Simulation summary

| Formula | Symmetry | System | Functional | Volume [Å³ per atom] | observed |
|---|---|---|---|---|---|
| LaCuOS | P4/nmm | - | GGA-PBEsol | 16.2 | volume 17.00 Å³/atom (diffraction) |
| rock salt GaN | Fm-3m | +1% uniaxial strain along [001] | GGA-PBEsol | 9.4 | unstrained GaN (P63mc): volume 11.52 Å³/atom (diffraction) |